{"compound": "silicon (111) surface", "system": "9.4 Å layer with hydrogen surface passivation", "method": "DFT-PBEsol", "calculated energy band gap [eV]": 1.01, "lab value": "bulk Si (diamond cubic, Fd-3m): band gap 1.12 eV (300 K, absorptance spectroscopy with Tauc analysis)"}